Simulation summary

Ta2TiMoSi4 (space group Pmm2), +0.5% uniaxial strain along [010] by hybrid DFT (HSE06) => volume 15.2 Å³ per atom
monoclinic AlGaSSe2 (space group Cm, monoclinic), Cm ordering, 57% unlike pairs by DFT (PBEsol) => volume 23.6 Å³ per atom
orthorhombic BeHgZn3Te5 (space group Imm2, orthorhombic) by SCAN+rVV10 => volume 27.9 Å³ per atom
rhombohedral SbN3 (space group R3, rhombohedral) by DFT (r2SCAN) => volume 12.8 Å³ per atom
cubic Sc2RuCu (space group Fm-3m, cubic) by HISS => volume 16.6 Å³ per atom
YCd4 (space group Pmma) by hybrid DFT (HSE06) => volume 23.6 Å³ per atom
hexagonal HfGe2 (space group P6/mmm, hexagonal) by vdW-DF3-opt2 => volume 18.6 Å³ per atom [observed: HfGe2 (Cmcm): volume 18.03 Å³/atom (diffraction)]
monoclinic Ba2SrPbTe4 (space group P2/m, monoclinic) by hybrid DFT (HSE06) => volume 39.8 Å³ per atom
Cr2VNb2N5 (space group P-1), C2/m order by DFT (r2SCAN) => volume 9.7 Å³ per atom
trigonal VWCN (space group P3m1, trigonal), ε_[1-100] = +0.8%, uniaxial by MACE-MPA-0 (machine-learned potential) => volume 9.6 Å³ per atom
BaSrRu2Rh4In8 (space group P2/m) by PET-OMat-S (machine-learned potential) => volume 22.5 Å³ per atom
tetragonal Pt4S (space group P-421c, tetragonal) by DFT (PBEsol) => volume 14.9 Å³ per atom
RhPdIn2 (space group Pm-3m) by DFT (r2SCAN) => volume 16.9 Å³ per atom
SnSi7C2Ge6 (space group R3m), +0.8% biaxial strain in the (0001) plane by DFT (r2SCAN) => volume 19.5 Å³ per atom
orthorhombic NiCuAl (space group Imma, orthorhombic), under 4.5 GPa pressure by rVV10 => volume 12.5 Å³ per atom
monoclinic C10F8 (space group P21/c, monoclinic), ε_[010] = +1.6%, uniaxial by HSE06+D3(BJ) => volume 12.8 Å³ per atom [observed: unstrained C10F8 (P21/c): volume 11.76 Å³/atom (100 K, diffraction)]